Computed values

- V2MoSi (space group Ama2): r2SCAN+SOC calculated bandgap energy 0.0 eV
- delafossite YCuO2 (space group R-3m): DFT-HSE06 calculated bandgap energy 4.0 eV [experiment: YCuO2 (phase not stated): optical gap 3.5 eV]
- Y2Sc2Si2N (space group I4/mmm), in the Y2Sc2Ge2N lattice: DFT-r2SCAN calculated bandgap energy 0.0 eV
- CaPbTe2 (space group P4/mmm), in the CaSnTe2 lattice: DFT-HSE06 calculated bandgap energy 1.3 eV
- Zr3IrAu2Zn3 (space group P-62m), in the Zr3IrNi2Zn3 lattice: DFT-HSE06 calculated bandgap energy 0.0 eV
- ZrZnCu4 (space group F-43m): DFT-r2SCAN calculated bandgap energy 0.0 eV
- TiPdGe (space group P-62m): N12 calculated bandgap energy 0.0 eV
- Ta2MoIr (space group P4/mmm), in the Ta2MoCo lattice: r2SCAN+rVV10 calculated bandgap energy 0.0 eV
- BaCuGaSn2 (space group I4mm), on the lattice of BaPtGaSn2: optB86b-vdW calculated bandgap energy 0.0 eV
- In2Al2P3As (space group P3m1): HISS calculated bandgap energy 2.0 eV
- LaCu4Pd (space group F-43m), in the LaPt4Pd lattice: DFT-HSE06 calculated bandgap energy 0.0 eV
- Ti3Ir2NiAl3 (space group P-62m), +1.5% biaxial strain in the (0001) plane: DFT-PBEsol calculated bandgap energy 0.0 eV
- BaGeO3 (space group P212121): DD-RSH-CAM calculated bandgap energy 7.5 eV
- Heusler ScNi2Sn (space group Fm-3m): HISS calculated bandgap energy 0.0 eV
- MgCd3Te4 (space group P-43m): AM05 calculated bandgap energy 1.1 eV
- In3SiCN3 (space group Pm): DFT-r2SCAN calculated bandgap energy 1.1 eV
- NaTaOCl4 (space group C2), -0.8% (100) biaxial strain: DD-RSH-CAM calculated bandgap energy 5.2 eV
- rock-salt CdS (space group Fm-3m): rVV10 calculated bandgap energy 0.2 eV [experiment: CdS (wurtzite, P63mc): band gap 2.5 eV]
- Sb4O2S2TeSe (space group Cm), uniaxial [010] strain of +2%: GW (G0W0@r2SCAN) calculated bandgap energy 1.4 eV
- RbCdYBr3Cl3 (space group P1): DFT-HSE06 calculated bandgap energy 4.8 eV
- CsAcF4 (space group P4/mmm), +2% uniaxial strain along [001]: HSEsol calculated bandgap energy 7.9 eV
- Ca2Sn3O8 (space group C2/m), +2% strain along [010], no Poisson relaxation: DD-r2SCANH calculated bandgap energy 5.6 eV
- B2NP (space group I-42d), -3.6% biaxial (001) strain at constant perpendicular cell length: DFT-HSE06 calculated bandgap energy 3.1 eV
- SrMgAu2Si2 (space group P-3m1): BLYP+SOC calculated bandgap energy 0.0 eV
- CaYAu2Ge2 (space group P-3m1): SG4 calculated bandgap energy 0.0 eV
- CsSnS3 (space group P-1): DFT-r2SCAN calculated bandgap energy 2.1 eV [experiment: band gap 2.44 eV (triclinic)]
- TiZrMo2Si2 (space group I4mm), on the lattice of TiZrTa2Si2: r2SCAN+SOC calculated bandgap energy 0.0 eV
- SrCaAuSb (space group I-4m2): N12-SX calculated bandgap energy 0.6 eV
- AgAlO2 (space group P63/mmc): DD-RSH-CAM calculated bandgap energy 3.4 eV [experiment: AgAlO2 (β, cristobalite type): band gap 2.95 eV]
- TaIrGe (space group F-43m), -1% (110) biaxial strain: SCAN+rVV10 calculated bandgap energy 1.0 eV [experiment: unstrained TaIrGe (cubic half-Heusler (LiAlSi-type), F-43m): band gap 1.64 eV (ceramic, 300 K, UV-vis diffuse reflectance)]
- Sr2Au (space group I4/mcm): DFT-HSE06 calculated bandgap energy 0.0 eV
- CaIr2SiP (space group I4mm): DFT-HSE06 calculated bandgap energy 0.0 eV